Simulation summary

Task: estimate the LDA result for Co5NiPd2 [#156] (+1.5% isotropic strain within the (0001) plane).
Answer: volume per atom 11.5 A^3/atom

Task: estimate the rev-vdW-DF2 result for ordered MoSe1.5Te0.5 [#44] (-3% isotropic strain within the (010) plane).
Answer: computed band gap 0.37 eV
Experimentally, MoSe1.5Te0.5 (alloy, P63/mmc) has an optical gap of 1.42 eV (1 layer, photoluminescence peak).

Task: estimate the PBE result for HfZr3S8 [Amm2] (remark: doubtful).
Answer: reciprocal of the direction-averaged inverse hole effective mass 0.367 mₑ

Task: estimate the PBEsol result for N2ScY [#123].
Answer: density 5.232 g/cm^3, mean nearest-neighbor separation 2.337 Å, unit-cell parameter a 3.315 Å, unit cell dimension c 4.675 Å and average distance from the Y site to its 6 nearest neighbors 2.342 Å

Q: What does PET-MAD-S 1.6+D3(BJ) (machine-learned potential) give for AsI3 [R-3] (+2% uniaxial strain along [1-100], other dimensions held)?
A: The E_strained − E_unstrained is 1.005 meV atom⁻¹ and the applied uniaxial stress (σ > 0 for tension) is 0.399 GPa.

Task: estimate the PBE result for Co2FeMn [#35].
Answer: unit-cell parameter a 2.791 Å, unit-cell edge length b 4.041 Å, unit cell dimension c 16.05 Å, density 8.388 g/cm^3 and mean nearest-neighbor separation 2.441 Å

Task: estimate the PBE+D3(BJ) result for AuBiCl4 [#65] (at 6 GPa).
Answer: volume per atom 25.1 A^3/atom

Task: estimate the revPBE+D3(BJ) result for Sn3SiTe8 [P-3m1] (remark: doubtful: it includes the strain energy of another functional's geometry).
Answer: E_form -0.11 eV per atom